First-principles data

With rVV10, we obtain for rhombohedral GeSc₂STe₃ (R3m, No. 160) (+1% (0001) biaxial strain, out-of-plane dimension fixed) (remark: without LO-TO splitting) a highest phonon wavenumber at q = 0 (without LO–TO splitting) of 259 cm⁻¹. With PET-OMat-S (machine-learned potential), we obtain for RhCu2Al4 (Cmmm) (remark: without LO-TO splitting) a highest phonon wavenumber at q = 0 (without LO–TO splitting) of 367 cm⁻¹. With r2SCAN, we obtain for rhombohedral Ga₃B₂NAs₄ (R3m, No. 160) (remark: without LO-TO splitting) a highest phonon wavenumber at q = 0 (without LO–TO splitting) of 650 cm⁻¹. Calculations on InGa3Te3Se (P3m1) with r²SCAN+D3(BJ) (remark: without LO-TO splitting) yield a highest phonon wavenumber at q = 0 (without LO–TO splitting) of 289 cm⁻¹. With vdW-DF2, we obtain for tetragonal intermetallic WCo₂Ni (I4/mmm, No. 139) (remark: without LO-TO splitting) a highest phonon wavenumber at q = 0 (without LO–TO splitting) of 223 cm⁻¹. Calculations on monoclinic scandium(III) oxide (C2/m, No. 12) with HSE06 (remark: without LO-TO splitting) yield a highest phonon wavenumber at q = 0 (without LO–TO splitting) of 684 cm⁻¹. In the lab, Sc2O3 (Ia-3) shows a highest zone-centre phonon of 669 cm⁻¹ (powder, Raman). With r²SCAN+D3(BJ), we obtain for orthorhombic yttrium orthoaluminate (-1.2% [100] uniaxial strain) (remark: without LO-TO splitting) a highest phonon wavenumber at q = 0 (without LO–TO splitting) of 758 cm⁻¹. Calculations on tetragonal cerium cobalt germanide (CeCoGe₃) (I4mm, No. 107) (+0.5% [100] uniaxial strain) with PET-OMat-S (machine-learned potential) (remark: without LO-TO splitting) yield a highest phonon wavenumber at q = 0 (without LO–TO splitting) of 294 cm⁻¹.